Computed values

Task: estimate the PBE+D3(BJ) result for trigonal Bi2SbTe3 (P3m1, #156) (+1.2% uniaxial deformation along [1-100]).
Answer: volume per atom 32.9 Å³ per atom

Task: estimate the LDA result for hexagonal cupric sulfide (P6_3mc, #186).
Answer: volume per atom 16.4 Å³ per atom
Experimentally, CuS (P63/mmc) has a volume of 16.82 Å³/atom (55 K, diffraction).

Task: estimate the PBEsol result for monoclinic SnGe2SiO8 (C2/m, #12) ((001) in-plane biaxial strain of +1%).
Answer: volume per atom 9.7 Å³ per atom

Q: What does PBEsol give for trigonal Pt2Pd3Ge2Si3 (P3m1, #156) (pressure: 10 GPa)?
A: The volume per atom is 15.5 Å³ per atom.

Task: estimate the PET-OMAD-S (machine-learned potential) result for NbSiC2 (R3m).
Answer: volume per atom 12.2 Å³ per atom

Task: estimate the PET-MAD-S 1.6 (machine-learned potential) result for hexagonal Pd2Ge (P6_3/mmc, #194).
Answer: volume per atom 14.9 Å³ per atom

Task: estimate the r2SCAN result for rhombohedral PbSnO2 (R3m, #160) ((0001) in-plane biaxial strain of -3%).
Answer: volume per atom 17.7 Å³ per atom

Task: estimate the r2SCAN result for cubic molybdenum monocarbide (Fm-3m, #225) (pressure: 10 GPa).
Answer: volume per atom 10.1 Å³ per atom

Q: What does PET-OMAD-S (machine-learned potential) give for tetragonal BaTiAg2Sb4 (P4mm, #99)?
A: The volume per atom is 24.8 Å³ per atom.

Task: estimate the PET-OMat-S (machine-learned potential) result for SbB2N3 (C2/m) (remark: doubtful: it relaxed to a cell whose proportions differ from the given one's by over 8%).
Answer: volume per atom 14.6 Å³ per atom

Q: What does SevenNet-l3i5 (machine-learned potential) give for tetragonal TaSbS5 (I4mm, #107)?
A: The volume per atom is 37.8 Å³ per atom.

Q: What does optB88-vdW give for orthorhombic BiSbO2Te2 (Cmmm, #65) (pressure: 6 GPa)?
A: The volume per atom is 23.4 Å³ per atom.

Q: What does LDA give for beta-molybdenum monoboride?
A: The volume per atom is 10.0 Å³ per atom.
As measured, MoB (I41/amd) has a volume of 10.23 Å³/atom (diffraction).

Task: estimate the PBEsol result for NaCl-type cadmium selenide.
Answer: volume per atom 22.2 Å³ per atom
Experiment gives CdSe (P63mc) a volume of 28.05 Å³/atom (diffraction).

Q: What does PBEsol give for tetragonal NbCoAl2 (P4/mmm, #123) (spin-unpolarized)?
A: The volume per atom is 14.1 Å³ per atom.

Task: estimate the PBE+U result for orthorhombic Y3PbVO8 (Cmcm, #63).
Answer: volume per atom 14.6 Å³ per atom

Task: estimate the CHGNet 0.3.0 (machine-learned potential) result for FeNbO4 (Cmmm) (remark: not the ground state).
Answer: volume per atom 11.5 Å³ per atom
When FeNbO4 (P2/c) is measured, the volume is 10.82 Å³/atom (diffraction).

Task: estimate the PBE result for cubic Ga3BAs4 (P-43m, #215).
Answer: volume per atom 21.2 Å³ per atom

Task: estimate the PBE result for hexagonal La2Fe9Co3P7 (P-6, #174).
Answer: volume per atom 12.5 Å³ per atom

Q: What does rev-vdW-DF2 give for AlB4N4P (Cm) (at 5 GPa)?
A: The volume per atom is 9.5 Å³ per atom.

Task: estimate the r2SCAN result for InAl7 (R-3m).
Answer: volume per atom 17.3 Å³ per atom

Task: estimate the PBEsol result for orthorhombic Sc2PCl (Fmmm, #69) (pressure: 6 GPa).
Answer: volume per atom 17.7 Å³ per atom

Q: What does MACE-MPA-0 (machine-learned potential) give for BaMgPt6O8 (Pm-3)?
A: The volume per atom is 12.7 Å³ per atom.

Q: What does PBEsol give for Pb2ZrSnO6 (I4/m) (at 4 GPa)?
A: The volume per atom is 13.4 Å³ per atom.

Q: What does EAM (force field) give for trigonal Ti2Ni2Cu2Al9 (P3m1, #156)?
A: The volume per atom is 16.9 Å³ per atom.

Task: estimate the PBE result for hexagonal Mg2AuAgZn2 (P-6m2, #187).
Answer: volume per atom 17.7 Å³ per atom

Task: estimate the PBEsol result for Zn2SSe (P-4m2) (P-4m2 order with 33% unlike pairs).
Answer: volume per atom 20.8 Å³ per atom

Task: estimate the TPSS result for tetragonal CaBi2Pb (P4/mmm, #123).
Answer: volume per atom 30.6 Å³ per atom

Q: What does PBEsol give for rhombohedral lithium scandium tetrafluoride (R-3m, #166)?
A: The volume per atom is 11.0 Å³ per atom.

Q: What does LDA give for cubic lead zirconium oxide (Pm-3m, #221) (remark: doubtful)?
A: The volume per atom is 13.9 Å³ per atom.
Experiment gives PbZrO3 (Pbam) a volume of 14.25 Å³/atom (300 K, diffraction).

Task: estimate the r2SCAN result for trigonal CoAl2 (P-3m1, #164).
Answer: volume per atom 13.4 Å³ per atom

Task: estimate the PBEsol result for hexagonal RuCo3 (P-6m2, #187) (pressure: 20 GPa).
Answer: volume per atom 10.5 Å³ per atom